Calculated properties

vanadium(IV) oxide (Pnma) by DFT (PBEsol) (remark: doubtful: the moment doesn't fit the electron count, so bands are partly filled on this k-mesh) -> highest spin magnetic moment among all atomic sites 0.742 μB
diplatinum silicide (P-62m) by DFT (r2SCAN) -> DOS within ~0.4 eV of EF 0.186 states/eV per atom
GeIn2Te4 (R-3m) by PET-OMat-S (machine-learned potential) (remark: doubtful: it includes the strain energy of another functional's geometry) -> formation energy from the elements -0.20 eV per atom
Al4P2AsSb (R3m), (11-20) surface, 6.1 Å film by revTPSS -> E_vac − E_VBM 5.19 eV
WGeSi (Cm) by DFT (PBE) -> DOS within ~0.4 eV of EF 0.212 states/eV per atom
α-trisilicon tetranitride (P31c) by AM05 -> calculated width of the largest electronic gap close to EF 4.528 eV, calculated energy gap between occupied and unoccupied states 4.528 eV [experiment: optical gap 5.6 eV (powder, diffuse reflectance edge)]
tin(II) oxide (Pmmn), Ga-on-Sn substitution (Ga_Sn), 12.5% Ga doping, -1.6% biaxial strain in the (100) plane by PBE+D2 -> DOS within ~0.4 eV of EF 0.127 states/eV per atom
ordered Cd0.25Zn0.75O(010) surface (Cm), 8.3-Å-thick slab by DFT (PBEsol) -> E_vac − E_CBM 4.96 eV
Au5Sb (R32), neutral Sb vacancy defect (Vac_Sb), 24 atoms/cell by DFT (PBEsol) -> DOS within ~0.4 eV of EF 0.330 states/eV per atom
zinc-blende AlP (F-43m), (110) surface, 7.7 Å film by hybrid DFT (HSE06) -> E_vac − E_CBM 4.22 eV
rutile-type zirconium(IV) oxide(001) surface, 8.1-Å-thick slab by DFT (LDA) -> calculated direct band gap 3.023 eV [experiment: bulk ZrO2 (monoclinic, P21/c): smallest direct gap 5.3 eV (electron energy loss spectroscopy)]
InGaO3 (Cm), As-on-O substitution (As_O) (next to 2 Ga), sublattice concentration 1/18 by DFT (PBE) -> length of lattice vector a 13.53 Å, length of lattice vector b 3.373 Å, length of lattice vector c 6.069 Å, ΔV_atom/V_atom 6.660 %
NaYSe2 (R-3m) by DFT (r2SCAN) -> highest Γ-point phonon frequency of the simulation cell 221.8 cm⁻¹
beta-NaFeO2-type zinc germanium dinitride(100) surface, 10.9-Å-thick slab by revPBE+D3(BJ) -> E_vac − E_VBM 5.37 eV
RbCu4S3 (P4/mmm), neutral interstitial Cu (Cu_i), 32 atoms/cell by TPSS (remark: doubtful) -> DOS within ~0.4 eV of EF 0.341 states/eV per atom
NbWC (P4/nmm), Zr-on-Nb substitution (Zr_Nb), sublattice concentration 1/8 by SCAN -> DOS within ~0.4 eV of EF 0.427 states/eV per atom
ordered Cd0.4Hg0.6Se0.2Te0.8 (Imm2) by Stillinger-Weber (force field) -> lowest zone-center optical phonon frequency (negative if imaginary) 35.92 cm⁻¹
SiGe3O8 (P3m1) by DFT (PBE) -> formation energy from the elements -1.72 eV per atom
ordered Sc0.6In0.4N (R-3m) by DFT (PBEsol) -> formation energy from the elements -1.18 eV per atom
CoNiCu2Al6 (P3m1), Cd substituting for Cu (next to 8 Al and 3 Co), 1 in 6 by DFT (PBEsol) -> DOS within ~0.4 eV of EF 0.220 states/eV per atom
Sr2TiNbO6 (I4/m) by DFT (r2SCAN) -> length of lattice vector a 5.612 Å, length of lattice vector c 7.974 Å
In3Al2GaSe6, sheet by DFT (PBEsol) -> mean NN distance 2.541 Å, thickness between the outermost atoms 5.118 Å, length of lattice vector a 6.678 Å, average distance between Ga and its 4 nearest neighbours 2.551 Å, average distance between Al and its 4 nearest neighbours 2.518 Å
WC-type NbN (P-6m2), (11-20) surface, 8.8 Å film by DFT (PBEsol) -> surface energy σ 3.22 J m-2
ordered Ga0.4Al0.6As0.2Sb0.8(100) surface (Imm2), 8.7-Å-thick slab by DFT (PBE) -> surface energy σ 0.51 J m-2
MoGeSi(110) surface (I4mm), 4.6-Å-thick slab by DFT (PBEsol) -> mean NN distance 2.517 Å, film thickness t from the outermost nuclear positions 2.554 Å, minimum interatomic distance 2.468 Å
cubic SrTaO3, neutral Ta vacancy defect (Vac_Ta), 40 atoms/cell by DFT (r2SCAN) (remark: doubtful) -> DOS within ~0.4 eV of EF 0.130 states/eV per atom
ordered K0.5Na1.5BaSnO4 (P1) by MACE-MPA-0 (machine-learned potential) -> volume 16.8 Å³/atom
CdZnSnO4 (Pmma), Bi substituting for Sn, 1 in 4 by DFT (PBE) -> length of lattice vector a 6.301 Å, length of lattice vector b 3.345 Å, length of lattice vector c 9.112 Å, mean distance between the dopant and its 6 nearest neighbours 2.270 Å, ΔV_atom/V_atom 2.145 %
HfNiSi2 (Pmn21) by DFT (PBEsol) -> DOS within ~0.4 eV of EF 0.308 states/eV per atom
SnPbF4 (P4/mmm) by DFT (PBEsol) (remark: doubtful: the cell and its end members may not have kept one structure) -> excess enthalpy over a mechanical mixture of Fm-3m PbF2 and Fm-3m SnF2 0.333 meV per atom
TiNbB2 (Amm2), (010) surface, 8.2 Å film by r2SCAN+rVV10+SOC -> work function Φ 4.03 eV
potassium bismuthate (R-3c) by HSE06@PBE (remark: doubtful: the step to a band edge, which was taken from another method's bands, may not hold here) -> calculated direct band gap 0.530 eV